According to MACE-MPA-0 (machine-learned potential), Ni2In3 in P-3m1 (uniaxial strain ε = -1.6% along [11-20]) has an energy relative to the unstrained cell of 1.575 meV/atom and a uniaxial stress, positive in tension of -1.722 GPa.
According to GGA-PBEsol, Ga2AlB2N5 in Cm has a transverse speed of sound in a polycrystal of 5.364 km/s and an elastic Debye temperature of 858.9 K.
At the r2SCAN meta-GGA level, Ba2La2O2S3 in C2/m shows a mean distance from the Ba site to its 3 nearest neighbours of 2.638 Å.
According to r2SCAN meta-GGA, Ta2WMoAs4 in Amm2 (same cell size and shape as Ta2WMoP4) has a mean distance to the nearest neighbour of 2.484 Å and a mean distance from the As site to its 6 nearest neighbours of 2.493 Å.
According to DFT-LDA, CdZn4Te5 in R3m has a formation energy of -0.4 eV per atom.
According to GGA-PBEsol, BaSrScNbO6 in Cm (under biaxial strain of +0.5% in the (001) plane) (remark: without LO-TO splitting) has a highest zone-center phonon of 793 cm⁻¹.
According to PET-OMAD-S (machine-learned potential), ScRhTe in F-43m has a volume of 20 Å³ per atom.
At the AM05 level, V2Os3 in I4/mmm shows a density of states within about 0.2 eV of the Fermi level of 0.898 states/eV per atom.
At the mBEEF level, Sc2InN3 in P-3m1 (under an applied pressure of 4 GPa) shows a calculated smallest direct gap of 2.603 eV.
According to r2SCAN meta-GGA, rock-salt magnesium monoxide has a shear modulus (Hill average) of 138.8 GPa, a Young's modulus (Hill average) of 327.8 GPa, an elastic constant C11 of 321.4 GPa, an elastic constant C12 of 96.17 GPa, an elastic constant C44 of 159.6 GPa and a Poisson's ratio (Hill average) of 0.181. In experiments on it, the shear modulus is 130 GPa (periclase, 298 K), the Young's modulus is 310 GPa (at room temperature, on a single crystal), the C11 is 294 GPa (periclase, single crystal, 298 K), the C12 is 95.4 GPa (single crystal, 298 K, adiabatic), the C44 is 155.8 GPa (single crystal, 300 K) and the Poisson's ratio is 0.185 (rock salt, 300 K, Hill average of single-crystal constants, ultrasonic pulse).
At the HSE06 hybrid DFT level, ZnLa2 in Cmcm shows a volume of 31 Å³ per atom.
According to GGA-PBEsol, BaCaAg2AsP in C2/m has a formation energy of -0.8 eV per atom.
At the rMS-RPBEl level, Ni6In5Sn in R32 (sheared by +1.5% between the [0001] and [1-100] axes) shows a calculated band gap of 0.0 eV.
According to r2SCAN meta-GGA, TiTa3 in Immm (under an applied pressure of 8 GPa) has a calculated band gap of 0.0 eV.
According to mTASK, aluminium monotelluride (AlTe) in R-3m (R-3m before relaxation) has a calculated smallest direct gap of 3.487 eV.
At the HSE06+D3 level, LaBrI2 in Cmcm shows a volume of 38 Å³ per atom.
According to r2SCAN meta-GGA, CdZn4O2Te3 in R3m has a density of 5.857 g/cm³, a mean distance to the nearest neighbour of 2.264 Å, a lattice constant a of 4.005 Å, a lattice constant c of 48.28 Å and a mean distance from the O site to its 4 nearest neighbours of 2.245 Å.
According to HSE12+SOC, CaMgBi in I4/mmm has a density of states within about 0.2 eV of the Fermi level of 0.157 states/eV per atom.
According to r2SCAN meta-GGA, WC-type MoN in P-6m2 has a lowest optical phonon at the zone centre (negative if imaginary) of 497.4 cm⁻¹.
At the HSE06 hybrid DFT level, Hf2TaVC4 in Cmmm shows a density of states within about 0.2 eV of the Fermi level of 0.335 states/eV per atom.
According to HSEsol, NbNi2 in Fd-3m has a volume of 12 Å³ per atom.
According to r2SCAN meta-GGA, pyrite-type GeN2 in Pa-3 (at 15 GPa) has a volume of 8 Å³ per atom.
According to PET-MAD-S 1.6 (machine-learned potential), CsTlCu2Br3Cl in P1 has a formation energy of -1.0 eV per atom.
According to r2SCAN meta-GGA, K4InI3Br2 in C2/m (uniaxial strain ε = +3% along [010]) has a calculated smallest direct gap of 3.101 eV.
At the r2SCAN meta-GGA level, ordered Zr0.5Ti0.5Cl3 in Fm-3m (remark: not the ground state; doubtful: the result may have an error that comes from the set-up or the analysis) shows a highest zone-centre vibration of the computed cell of 296.3 cm⁻¹.
According to r2SCAN meta-GGA, Rb2CaThO4 in P2/m (under biaxial strain of +1.2% in the (010) plane) has a lattice constant a of 6.248 Å, a lattice constant b of 3.640 Å, a lattice constant c of 6.928 Å, a density of 5.606 g/cm³, a mean distance to the nearest neighbour of 2.499 Å and a shortest distance from Th to its first shell of neighbours of 2.290 Å.
At the HISS level, CrGe4 in Im-3m shows a volume of 19 Å³ per atom.
At the r2SCAN meta-GGA level, BeZn3S4 in R3m (uniaxial strain ε = +0.8% along [1-100]) shows a static dielectric constant of 8.
According to HSE06 hybrid DFT, Al3AsSb2 in P3m1 (under an applied pressure of 2 GPa) has a calculated band gap of 1.2 eV.
According to GGA-PBEsol, zirconium orthogermanate (ZrGeO4) in I4_1/a (under an applied pressure of 10 GPa) has a change in volume of -4.023 %.
According to GGA-PBEsol, MgPt5 in Cmmm (uniaxial strain ε = +0.75% along [100]) (remark: without LO-TO splitting) has a highest zone-center phonon of 297 cm⁻¹.
At the DFT-LDA level, Ga2PN in Pmc2_1 (remark: doubtful: it includes the strain energy of another functional's geometry) shows an energy of mixing from GaN and GaP in the P63mc structure of 175.9 meV/atom.